DFT results

rhombohedral WCl6 (space group No. 148), at 6 GPa by DD-RSH-CAM -> calculated smallest valence-to-conduction band gap at the same k-point 2.502 eV
orthorhombic ZrCl2 (space group No. 42) by HSE06+D3 -> calculated energy band gap 1.40 eV
Mn2AlB2 MAB phase (space group No. 65), +2.4% biaxial strain in the (100) plane, other dimensions held by LDA -> near-Fermi-level density of states (DOS, window half-width ≈ 0.2 eV) 0.567 states/eV per atom, spin polarisation in the vicinity of the Fermi level 41.72 %, maximum site-projected spin moment 0.565 μB; vs measured: unstrained Mn2AlB2 (Cmmm): ordered moment 0.71 μB (for Mn, 1.6 K, neutron powder diffraction)
TiRuRhAl (space group F-43m), -1.2% biaxial strain in the (110) plane by MS0 -> strain energy 6.424 meV per atom, mean in-plane stress (negative in compression) -5.958 GPa
orthorhombic Pt3RuNi4 (space group No. 25) by r2SCAN -> calculated energy band gap 0.00 eV
rhombohedral CrHgO2 (space group No. 166), on the lattice of CrZnO2 by PBEsol -> net magnetic moment μ 0.61 μB/atom
trigonal BiGaN2 (space group No. 156), at 3 GPa by PBEsol -> mean atomic volume 15.1 Å³/atom
rhombohedral Ac2OH4 (space group No. 166) by PBEsol -> total (electronic + ionic) dielectric constant 22.8
orthorhombic TaNbIr (space group No. 69) by PBEsol+DMFT -> maximum long-time d-shell magnetic moment in the paramagnetic phase 0.109 μB, largest instantaneous d-shell moment m_inst 1.728 μB, QP mass enhancement 1.053
monoclinic VPtS4 (space group No. 8), spins parallel by TASK -> maximum site-projected spin moment 1.437 μB
orthorhombic ScSiNO2 (space group No. 74) by SevenNet-l3i5 (machine-learned potential) (remark: without LO-TO splitting) -> highest-frequency Γ mode without LO–TO splitting 895 1/cm
trigonal VMoSi3C5 (space group No. 156), on the lattice of TaMoSi3C5 by r2SCAN -> nearest-neighbor distance averaged over all atoms 1.938 angstrom, V-site bond length averaged over the 4 nearest neighbours 1.972 angstrom